According to PBEsol, ordered Mg₀.₂Zn₀.₈S₀.₆Te₀.₄ in Imm2 (-1% strain applied along the [100] axis) has a calculated band gap of 0.85 eV.

At the PBEsol level, Co₂Ni₃Ag in P4/mmm shows a volume of 11.5 Å³ per atom.

According to PBEsol, Ba₃SrTaNbO₉ in P3m1 has a calculated smallest direct gap of 3.295 eV.

At the optPBE-vdW level, SrHfO3 in Cmcm (+1.5% biaxial strain in the (010) plane) shows a calculated smallest direct gap of 3.922 eV. Measurements on SrHfO3 (Pnma) find a band gap of 6.1 eV (film, spectroscopic ellipsometry).